{"formula": "HfRu2Cd", "sg": "#123", "xc": "PET-OMat-S (machine-learned potential)", "bulk modulus B [GPa]": 175}
{"formula": "CdZnSSe", "sg": "#156", "case": "(0001)-plane biaxial strain: -2.4%, cell clamped out of plane", "xc": "DFT-HSE06", "calculated VBM–CBM gap [eV]": 2.27, "experiment": "Cd0.5Zn0.5S0.5Se0.5 (wurtzite, P63mc): band gap = 2.45 eV (film, 300 K, optical transmission)"}